formula	symmetry	case	theory	calculated band gap E<sub>g</sub> [eV]	measured
K3YF6	P21/c	-	hybrid DFT (HSE06)	8.60	-
monoclinic KInS<sub>2</sub>	C2/c	-	rev-vdW-DF2	2.02	-
chalcopyrite silver indium selenide	-	on the r2SCAN+rVV10 structure	r2SCAN0	1.79	band gap = 1.2 eV (chalcopyrite, 298 K)
tetragonal silver gallium sulfide	-	-	vdW-DF3-opt2	0.88	band gap = 2.7 eV
trigonal barium magnesium tantalate (Ba<sub>3</sub>MgTa<sub>2</sub>O<sub>9</sub>)	P-3m1	on the r2SCAN structure	HISS	5.64	-
cubic elpasolite Cs<sub>2</sub>KMnF<sub>6</sub>	-	-	HSEsol	3.62	-
inverse spinel magnesium ferrite	Imma	on the r2SCAN+U structure	G₀W₀@r2SCAN	2.19	-
monoclinic Na<sub>6</sub>Si<sub>3</sub>OS<sub>8</sub>	P2<sub>1</sub>/c	-	revPBE+D3	3.71	Na6Si3OS8 (monoclinic): band gap = 3.57 eV
FeSi-type RuGe	-	-	LAK	0.24	band gap = 0.15 eV (B20 cubic, ceramic, electrical resistivity)
xenotime yttrium phosphate	-	-	DFT-PBE	5.89	optical gap = 8.55 eV (powder, 7 K, exciton peak in VUV luminescence excitation spectrum)
tetragonal Ag<sub>3</sub>CuS<sub>2</sub>	I4<sub>1</sub>/amd	on the r2SCAN structure	G₀W₀@r2SCAN	0.96	band gap = 1.05 eV (room-temperature tetragonal, powder, 300 K, diffuse reflectance)
orthorhombic Ba<sub>2</sub>HgS<sub>5</sub>	Pnma	-	r2SCAN0	3.60	-
zircon-type yttrium chromate(V)	-	-	r2SCAN+D4	0.00	-
chalcopyrite ZnGeAs2	I-42d	on the r2SCAN structure	DD-r2SCANH with spin-orbit coupling	0.87	band gap = 1.15 eV
tetragonal tungsten oxytetrachloride (WOCl<sub>4</sub>)	I4	-	HSEsol	2.96	-
RbAuCl4	C2/c	-	DFT-PBE	1.97	optical gap = 2.37 eV (layered ABX4 type, monoclinic, powder absorption spectroscopy)